Simulation summary

* rhombohedral Zr₆CSb (R3̄), keeping the Ti₆CSb lattice: r2SCAN+rVV10 N(E) within ~0.2 eV of EF 0.724 states/eV per atom
* monoclinic Na₂SnCd₂Te₄ (C2/m): PBEsol CBM effective mass 0.25 mₑ
* BeZnGe2Sb4 (I-4): SevenNet-l3i5 (machine-learned potential) volume 27.0 Å³/atom
* rhombohedral Al₅P₃Sb₂ (R3m): revTPSS (remark: doubtful: it includes the strain energy of another functional's geometry) heat of formation -0.31 eV per atom
* orthorhombic VZn₃ (Cmcm): PBEsol frequency of the lowest Γ-point optical mode (negative values denote imaginary frequencies) 42.05 cm⁻¹
* tetragonal Ti₅MoAu₂ (P4̄m2): PET-OMat-S (machine-learned potential) volume 16.5 Å³/atom
* rhombohedral LaPtNiSi (R3m): HISS+SOC volume 18.8 Å³/atom
* 2H-tantalum(IV) selenide (P6₃/mmc), sheared by +1.12% between the [11̄00] and [0001] axes: r2SCAN+D3(BJ) frequency of the lowest Γ-point optical mode (negative values denote imaginary frequencies) 17.55 cm⁻¹
* tetragonal SrFeCoSi₂ (I4̄m2), +2.25% biaxial strain in (001), no Poisson relaxation: MS-B86bl calculated band gap 0.00 eV
* chalcopyrite AgInS2 (I-42d), -1.5% biaxial strain in the (001) plane: GAM volume 26.1 Å³/atom [experiment: unstrained AgInS2 (I-42d): volume = 24.16 Å³/atom (diffraction)]
* Rb3AuSeS (R3c): LDA (remark: doubtful: it includes the strain energy of another functional's geometry) heat of formation -0.96 eV per atom
* orthorhombic SnPbGeSi (I2₁2₁2₁): r2SCAN mean Pb–neighbor distance (4 nearest neighbors) 2.819 Å